Q: What does SevenNet-l3i5 (machine-learned potential) give for monoclinic LuSc3C3 (Cc)?
A: The V/N is 14.0 A^3/atom.

Q: What does MACE-MPA-0 (machine-learned potential) give for tetragonal Ag8Ni (I4/mmm) (+1.5% isotropic strain within the (001) plane)?
A: The V/N is 17.4 A^3/atom.

Task: estimate the r²SCAN result for LaAgSbF (P4/nmm) (-2% uniaxial strain along [001]).
Answer: V/N 21.3 A^3/atom

Task: estimate the PBEsol result for Al (R-3m) (at 5 GPa).
Answer: V/N 15.4 A^3/atom
In the lab, Al (Fm-3m) at ambient pressure shows a volume of 16.60 Å³/atom (diffraction).

Q: What does rVV10 give for α-O (starting from the C2/m structure)?
A: The V/N is 16.9 A^3/atom.

Task: estimate the r²SCAN result for cubic YbCu2 (Fd-3m).
Answer: V/N 15.9 A^3/atom
When YbCu2 (Imma) is measured, the volume is 18.22 Å³/atom (diffraction).

Task: estimate the HSE06 result for rhombohedral Ti3V3MoNi (R-3).
Answer: V/N 14.4 A^3/atom

Q: What does r2SCAN+rVV10 give for monoclinic C5H8F4N2O (C2/c) (+1.5% isotropic strain within the (001) plane)?
A: The V/N is 8.6 A^3/atom.
When unstrained C5H8F4N2O (C2/c) is measured, the volume is 9.04 Å³/atom (93 K, diffraction).